Calculated properties

## tetragonal Ti2Rh in I4/mmm, substitutional antimony impurity at the titanium site (Sb_Ti), sublattice concentration 1/18
r2SCAN results
unit cell dimension a: 3.052 Å
lattice constant c: 9.922 Å
average nearest-neighbor distance at the 14-coordinate dopant site: 2.938 Å
per-atom volume change ΔV/V0: 1.050 %

## orthorhombic LaNi2SbC in Cmcm
r2SCAN+rVV10 results
DOS near EF (about ±0.4 eV): 0.714 states/eV per atom

## tetragonal PtPdAgAl in P4mm, substitutional cadmium impurity at the aluminum site (Cd_Al), sublattice concentration 1/8
r2SCAN+SOC results
substitution energy E_sub: 2.14 eV

## triclinic NaLiMnI3Br in P1
r2SCAN results
volumetric mass density: 3.324 g/cm^3
mean distance to the closest neighbouring atom: 2.647 Å
unit cell dimension a: 6.796 Å
b: 6.976 Å
lattice constant c: 7.478 Å
average distance from I to its 3 nearest neighbors: 2.859 Å

## monoclinic Cu2In2S3Te in C2
r2SCAN results
unit cell dimension a: 12.78 Å
b: 5.714 Å
lattice constant c: 5.682 Å

## orthorhombic CuCoSnSe4 in Imma
PBEsol+DMFT results
long-time d-shell moment in the paramagnet (maximum over sites): 0.146 μB
max. instantaneous d moment: 1.344 μB

## rhombohedral NaTbS2(11-20) surface in R-3m, 4.0-Å-thick slab
HSE06 results
ionization potential: 6.00 eV

## monoclinic Ge5S2Se2Te(010) surface in Cm, 3.9-Å-thick slab
HSE06 results
EA: 3.77 eV

## hexagonal FeGe(10-11) surface, 4.8-Å-thick slab
HSE06 results
computed electronic band gap: 0.00 eV
measured: bulk FeGe (hexagonal kagome (CoSn type), P6/mmm): band gap = 0 eV (metallic, no gap)

## monoclinic Co2Ni4CuPt3 in C2
PET-OMat-S (machine-learned potential) results
Voigt–Reuss–Hill shear modulus: 84.11 GPa
VRH Young's modulus: 220.1 GPa
frequency of the highest optical mode at Γ in the computed cell: 250.1 cm⁻¹
ΔH_mix relative to CoNi2Cu2 (Imm2) and CoNi2Pt2 (Imm2): -13.43 meV/atom
polycrystalline Poisson's ratio ν (Hill average): 0.308
longitudinal acoustic velocity (polycrystalline average): 4.777 km/s

## monoclinic RbCuO2(100) surface in C2/c, 6.4-Å-thick slab
PBEsol results
surface energy σ: 0.27 J m⁻²

## hexagonal RbAmCO5 in P63/mmc, substitutional hafnium impurity at the americium site (Hf_Am), sublattice concentration 1/6
r2SCAN results
substitution energy E_sub: 0.56 eV